Computed values

| Formula | Symmetry | Case | Method | Result | measured |
|---|---|---|---|---|---|
| Au3Cs2 | Immm | (019) slab | r2SCAN+rVV10 | workfunction 2.56 eV | - |
| LaN2O4SrTaTi | P21 | - | HSE06 hybrid DFT | cell volume per atom 12.6 Å3/atom | - |
| MnHf2S4 | Fd-3m | - | r2SCAN meta-GGA | bulk modulus B 91 GPa | - |
| Ta8W | I4/mmm | spin-orbit: if heavy | Eliashberg theory (on r2SCAN's linear response, with PBEsol's spin-orbit correction) | isotropic Migdal–Eliashberg critical temperature 5.3 K; superconducting transition temperature from anisotropic Eliashberg theory in r2SCAN, including any correction for spin-orbit coupling 5.6 K; dimensionless e-ph coupling constant 0.79; logarithmic average phonon frequency ω_log in r2SCAN, including any spin-orbit correction 13.0 meV; γ (r2SCAN, with SOC correction if any) 41.58 mJ/(mol K²); defect-free London length λL calculated with r2SCAN, including the spin-orbit correction if any 40 nm | - |
| BBeOsY | Pna21 | - | r2SCAN meta-GGA | net magnetic moment μ 0.00 μ_B/atom | - |
| CdGa4P4S | R3m | - | r2SCAN meta-GGA | cell volume per atom 21.1 Å3/atom | - |
| O4Pb3Zn | I-43m | (221) slab | r2SCAN meta-GGA | γ_surf 0.03 J m-2 | - |
| Fe3S2Sn2 | R-3m | (0001) slab | r2SCAN meta-GGA | workfunction 4.53 eV | - |
| KO4Re | I41/amd | - | r2SCAN meta-GGA | cell volume per atom 19.3 Å3/atom | KO4Re (I41): volume = 16.84 Å³/atom (diffraction) |
| B4MoRe3 | P3m1 | - | r2SCAN meta-GGA | attenuation length at a wavelength of 30.4 nm from time-dependent DFT 20.6 nm; attenuation length at a wavelength of 58.4 nm from time-dependent DFT 5.2 nm; reflectivity at 30.4 nm (TDDFT) 0.68 %; reflectivity at 58.4 nm (TDDFT) 43.5 % | - |
| B48K7Pu | Pm-3m | wavelength: 555, thickness: 200 | r2SCAN, from the optical spectrum | Drude plasma frequency 2.45 eV | - |
| DyCu4Ag | F-43m | - | DFT (PBEsol) | formation energy per atom -0.26 eV/atom | - |
| Ca2Te2O7 | Fd-3m | - | r2SCAN meta-GGA | absolute reflectance anisotropy between polarizations at 633 nm 0 points | - |
| LiO2Ta | R3m | - | r2SCAN meta-GGA | net magnetic moment μ 0.00 μ_B/atom | - |
| CaNd3Sc4Te8 | R-3m | - | r2SCAN meta-GGA | cell volume per atom 28.7 Å3/atom | - |
| AsF6NS2 | C2/m | (10-1) slab | r2SCAN+rVV10 | γ_surf 0.20 J m-2 | - |
| LiNi3B2 | P6222 | - | r2SCAN meta-GGA | phonon-limited resistivity at 300 K along the most conductive direction (r2SCAN) 11.77 micro-ohm cm; resistivity ratio of the least conductive to the most conductive direction at the r2SCAN level 2.80; Ziman resistivity ρe-ph at T = 77 K (r²SCAN) 2.09 micro-ohm cm; temperature coefficient of the phonon-limited resistivity at 300 K 0.426 % per K; Drude momentum relaxation time at T = 300 K calculated with r²SCAN 32.2 fs; unscreened plasma frequency ωp from the r²SCAN functional 2.72 eV | - |
| cubic pyrochlore O7Pb2Ta2 | - | (311) slab | r2SCAN meta-GGA | γ_surf 0.70 J m-2 | - |
| AlCu3Ge4Li7 | P-43m | (110) slab | r2SCAN+rVV10 | γ_surf 1.12 J m-2 | - |
| BeAlSnP3 | Imm2 | - | r2SCAN meta-GGA | cell volume per atom 20.4 Å3/atom | - |
| Ba6Pt2Si | P-3m1 | - | r2SCAN+rVV10 | cell volume per atom 46.9 Å3/atom | - |
| ordered KIn0.5Ga0.5Sn2 | P21 | - | HSE06 hybrid DFT | calculated E_gap 0.65 eV | - |
| B8V3 | C2/m | - | r2SCAN meta-GGA | bulk modulus B 279 GPa | - |
| ordered Sr0.5Ca0.5Ta1.5Nb0.5Si4O14 | P1 | - | r2SCAN meta-GGA | formation energy per atom -3.08 eV/atom | - |
| IrRe3W4 | Im-3m | - | r2SCANh | formation energy per atom 0.14 eV/atom | - |
| BiS2 | C2/m | (311) slab | r2SCAN+rVV10 | γ_surf 0.49 J m-2 | - |
| CMoN2Ta2 | P3m1 | - | DFT (PBEsol) | net magnetic moment μ 0.00 μ_B/atom | - |
| Al2B8MgMo | P6/mmm | - | anisotropic Eliashberg theory in r2SCAN | r2SCAN superconducting critical temperature from the anisotropic Eliashberg equations 4.0 K | - |
| Cl8S3SeSn2Zn4 | P2/c | - | r2SCAN+rVV10 | mass per unit volume 3.56 g/cm³; energy above the lowest-energy combination of other phases 39 meV per atom; cohesive energy of the solid 3.08 eV/atom | - |
| chalcopyrite BeCN2 | I-42d | spin polarization neglected | HSE06 hybrid DFT | calculated E_gap 5.18 eV | - |
| AsCl6Rb | F-43m | - | HSE06 hybrid DFT | calculated E_gap 1.85 eV | - |
| Mn3Sb2S6 | Cmc21 | - | r2SCAN+rVV10 | net magnetic moment μ 0.00 μ_B/atom | - |